With HSE03, we obtain for NiBr2 in R-3m a largest local spin magnetic moment μ_spin of 1.584 μ_B. In the lab, it shows an ordered moment of 2 μB (for Ni).